Simulation summary

hexagonal VAu$_2$ intermetallic (space group No. 191) by optB86b-vdW (remark: not the ground state; doubtful) → formation energy from the elements 0.10 eV atom⁻¹
orthorhombic Al$_4$NAs$_3$ (space group No. 38), at 8 GPa by PBEsol → DOS within ~0.2 eV of E$_F$ 0.130 states/eV per atom
monoclinic C$_4$H$_6$As$_{10}$ (space group No. 14), at 1 GPa by LDA (remark: doubtful: the gap is so narrow that the bands may be crossed or inverted) → calculated minimum vertical band gap 0.074 eV
KAg2BiCl6 (space group R-3) by PBEsol → D$_{calc}$ 3.742 g/cm³, mean nearest-neighbour distance 2.718 Å, lattice parameter along the a axis 6.851 Å, c-axis lattice parameter 22.16 Å, Bi-site bond length averaged over the 6 nearest neighbours 2.714 Å
orthorhombic barium cobalt gold nitride Ba$_2$CoAuN$_2$ (space group No. 47) by PBEsol → formation energy from the elements -0.44 eV atom⁻¹
β-MoGe2 (space group I4/mmm), +2.4% biaxial strain in the (100) plane, other dimensions held by PBEsol → DOS within ~0.2 eV of E$_F$ 0.292 states/eV per atom, average v$_F$ 3.925 10⁵ m/s, energy relative to the unstrained structure 20.72 meV atom⁻¹, mean in-plane stress σ$_∥$ (positive = tensile) 9.067 GPa
orthorhombic strontium chromium oxide Sr$_2$Cr$_2$O$_5$ (space group No. 47), spins alternating (001) planes by optB86b-vdW (remark: doubtful) → DOS within ~0.2 eV of E$_F$ 0.523 states/eV per atom, spin polarisation near the Fermi level -22.48 %, largest atomic spin magnetic moment 2.522 μ_B
wadsleyite (Mg$_2$SiO$_4$) (space group No. 74), at 20 GPa by PBEsol → calculated band gap 5.24 eV [experiment: Mg2SiO4 (forsterite, Pnma) at ambient pressure: band gap = 8.8 eV]
trigonal cesium zinc indium chloride CsZnInCl$_6$ (space group No. 149) by HSE06 → calculated minimum vertical band gap 5.272 eV, hole conductivity effective mass (directional harmonic mean) 2.468 mₑ
TiSn2Te6 (space group R-3), R-3 order with 67% unlike pairs by rev-vdW-DF2 → DOS within ~0.4 eV of E$_F$ 0.724 states/eV per atom
Zr3S2Se2Te2 (space group P-3m1), +1% biaxial strain in the (0001) plane by BEEF-vdW → DOS within ~0.2 eV of E$_F$ 0.187 states/eV per atom, energy relative to the unstrained structure 1.665 meV atom⁻¹, mean in-plane stress σ$_∥$ (positive = tensile) 0.946 GPa
cubic Cr$_4$CoRh intermetallic (space group No. 216) by MS-B86bl → cell volume per atom 11.6 Å3/atom
CoC4N2H4F2 (space group Cmmm) by rVV10 (remark: not the ground state; without LO-TO splitting) → highest-frequency Γ mode without LO–TO splitting 3183 cm⁻¹
orthorhombic strontium bismuth sulfide Sr$_2$Bi$_2$S$_7$ (space group No. 74), at 4 GPa by PBEsol (remark: doubtful) → DOS within ~0.4 eV of E$_F$ 0.272 states/eV per atom
monoclinic Ge$_2$SeTe (space group No. 11) by HSE06@PBE (remark: doubtful: the k-points may have missed a band edge, or a crossing of bands) → calculated band gap 0.52 eV
Cr3Al2B2 (space group Cmmm), +2% biaxial strain in the (001) plane by PBEsol+DMFT (remark: not the ground state) → calculated band gap 0.00 eV
monoclinic yttrium chromium carbide Y$_2$Cr$_2$C$_3$ (space group No. 12), +2% biaxial strain in the (001) plane, other dimensions held by PET-OMat-S (machine-learned potential) → energy relative to the unstrained structure 10.79 meV atom⁻¹, mean in-plane stress σ$_∥$ (positive = tensile) 6.104 GPa
InGaAl3P5 (space group #160), +3.6% biaxial strain in the (0001) plane by r2SCAN → lattice parameter along the a axis 4.065 Å, c-axis lattice parameter 47.41 Å, D$_{calc}$ 3.087 g/cm³, mean nearest-neighbour distance 2.392 Å, distance from phosphorus to the closest atom in its first coordination shell 2.353 Å, maximum first-shell P–neighbour separation r$_{max}$ 2.554 Å
monoclinic Ga$_4$Al$_3$In$_3$P$_4$Sb$_6$ (space group No. 8), at 3 GPa by r2SCAN → cell volume per atom 25.8 Å3/atom
triclinic Sr$_4$As$_2$ClBr (space group No. 2) by PET-MAD-S 1.6+D3(BJ) (machine-learned potential) → Hill-averaged shear modulus G$_H$ 24.15 GPa, polycrystalline Young's modulus (Hill) 59.01 GPa, maximum zone-centre phonon frequency ω$_{max}$ of the modelled cell 188.2 cm⁻¹, energy per atom referenced to the P2/m-ordered phase with 46% unlike pairs 35.35 meV atom⁻¹, Poisson's ratio (Hill) 0.222, longitudinal sound speed in the polycrystalline material 4.041 km/s
monoclinic Pb$_5$Ge$_3$O$_8$ (space group No. 8) by MACE-MPA-0 (machine-learned potential) (remark: without LO-TO splitting) → highest-frequency Γ mode without LO–TO splitting 518 cm⁻¹
trigonal iridium cobalt nickel silicide Ir$_2$CoNiSi$_2$ (space group No. 156) by HSE06 → DOS within ~0.4 eV of E$_F$ 0.379 states/eV per atom
tetragonal MgF$_2$, +1% biaxial strain in the (110) plane by PBEsol → energy relative to the unstrained structure 1.663 meV atom⁻¹, mean in-plane stress σ$_∥$ (positive = tensile) 2.346 GPa
AgGaS2 (space group P3m1), +1.5% uniaxial strain along [11-20] by SCAN+rVV10 → cell volume per atom 18.7 Å3/atom [experiment: unstrained AgGaS2 (I-42d): volume = 21.15 Å³/atom (diffraction)]
trigonal Ge$_2$HgS$_2$Te (space group No. 164) by MACE-MPA-0 (machine-learned potential) (remark: without LO-TO splitting) → highest-frequency Γ mode without LO–TO splitting 177 cm⁻¹
orthorhombic Hg$_3$STe$_2$ (space group No. 44) by HSE06 → calculated band gap 0.00 eV
monoclinic hafnium aluminum carbide Hf$_2$Al$_2$C$_3$ (space group No. 12) by r2SCAN → DOS within ~0.2 eV of E$_F$ 0.251 states/eV per atom
tetragonal Sc$_2$TiPd intermetallic (space group No. 123) by N12-SX → calculated band gap 0.00 eV
Hf2Fe7 (space group C2/m) by PBEsol → magnetic moment 1.48 Bohr magnetons per atom
monoclinic C$_7$H$_6$N$_2$ (space group No. 4) by r2SCAN → m$_e$* 2.90 mₑ
trigonal vanadium platinum selenide VPt$_2$Se$_6$ (space group No. 164) by LDA → DOS within ~0.2 eV of E$_F$ 0.362 states/eV per atom, spin polarisation near the Fermi level 72.98 %, largest atomic spin magnetic moment 1.423 μ_B
tetragonal tantalum iron germanide Ta$_4$Fe$_5$Ge (space group No. 123) by PBEsol → DOS within ~0.2 eV of E$_F$ 0.685 states/eV per atom, spin polarisation near the Fermi level 66.69 %, largest atomic spin magnetic moment 1.142 μ_B